First-principles data

cubic Sc3MgN [Pm-3m] by PET-OMat-S (machine-learned potential) -> volume per atom 18.5 Å3/atom
orthorhombic Zn2Cd3STe4 [Imm2] by r2SCAN meta-GGA -> volume per atom 30.4 Å3/atom
trigonal PtTi2S3Se3 [P3m1] by rVV10 -> volume per atom 21.3 Å3/atom
orthorhombic calcium magnesium oxide [Pmmn] by r2SCAN+D3(BJ)-ATM -> volume per atom 11.5 Å3/atom
orthorhombic CuVTiTa [Ama2] by r2SCAN meta-GGA -> volume per atom 14.9 Å3/atom
HfNiAs [P63/mmc] by AM05 -> volume per atom 15.2 Å3/atom
cubic thorium dioxide [Fm-3m], at 12 GPa by r2SCAN meta-GGA -> volume per atom 13.9 Å3/atom [measured: ThO2 (Fm-3m) at ambient pressure: volume = 14.57 Å³/atom (diffraction)]
cubic MgCuRhSc [F-43m] by DFT (PBEsol) -> volume per atom 15.6 Å3/atom
LaRhPt [Imma] by r2SCAN+SOC -> volume per atom 19.3 Å3/atom
orthorhombic ZnMg4O5 [Immm], at 6 GPa by PET-OMAD-S (machine-learned potential) -> volume per atom 9.1 Å3/atom
Sn4Se3Te [Cmmm] by SevenNet-l3i5 (machine-learned potential) -> volume per atom 28.9 Å3/atom
orthorhombic Ga2NSb [Pmc21], +2.4% uniaxial strain along [100] by optPBE-vdW -> volume per atom 19.9 Å3/atom
monoclinic AlGa4InNAs5 [Cm] by r2SCAN meta-GGA -> volume per atom 21.4 Å3/atom
Nb3Fe [C2/m] by r2SCAN meta-GGA (remark: doubtful) -> volume per atom 16.4 Å3/atom
TiAlRu2 [C2/m] by HISS -> volume per atom 13.5 Å3/atom
rhombohedral Pt3Ru2 [R-3m], +0.8% biaxial strain in the (0001) plane by DFT (PBEsol) -> volume per atom 14.5 Å3/atom
monoclinic PbAgCl3 [Pm] by optB86b-vdW -> volume per atom 31.1 Å3/atom
tetragonal InAu2Y3 [P4/mmm] by SevenNet-0 (machine-learned potential) -> volume per atom 24.8 Å3/atom
hexagonal MoTi2C2Si [P-6m2] by r2SCAN+D3(BJ)-ATM -> volume per atom 11.8 Å3/atom
tetragonal GaNiSrGe2 [I4mm] by DFT (PBEsol) -> volume per atom 18.6 Å3/atom
monoclinic InScCs2Te4 [C2] by PET-OMat-S (machine-learned potential) -> volume per atom 46.4 Å3/atom
rock-salt titanium nitride [Fm-3m], +2.4% biaxial strain in the (111) plane by LAK -> volume per atom 10.1 Å3/atom [measured: unstrained TiN (Fm-3m): volume = 9.51 Å³/atom (diffraction)]
CsNaZn2Sb2 [P-3m1] by HSE06 hybrid DFT -> volume per atom 31.2 Å3/atom
rhombohedral Ni3Mg2Si [R-3m] by SG4 -> volume per atom 12.9 Å3/atom